- monoclinic Ga8P4AsNSb2 in Cm, monoclinic: r2SCAN ΔHf -0.27 eV per atom
- orthorhombic NiFeNb3 in Fmmm, orthorhombic: PBEsol ΔHf 0.04 eV per atom
- BiAsSe3 in R3m: vdW-DF-C09 ΔHf -0.26 eV per atom
- cubic AuIn3Ag12 in Im-3m, cubic: SCAN+rVV10 (remark: doubtful: it includes the strain energy of another functional's geometry) ΔHf -0.05 eV per atom
- trigonal NbHg2F6 in P-31m, trigonal: PBEsol ΔHf -2.34 eV per atom
- triclinic WTa in P-1, triclinic: PET-OMat-S (machine-learned potential) ΔHf -0.07 eV per atom
- tetragonal Ga4Rh in P-42_1c, tetragonal: LDA (remark: doubtful: it includes the strain energy of another functional's geometry) ΔHf -0.33 eV per atom
- monoclinic tungsten trioxide in P2_1/c, monoclinic: LDA (remark: doubtful: it includes the strain energy of another functional's geometry) ΔHf -2.45 eV per atom; vs experiment: formation enthalpy -842.9 kJ/mol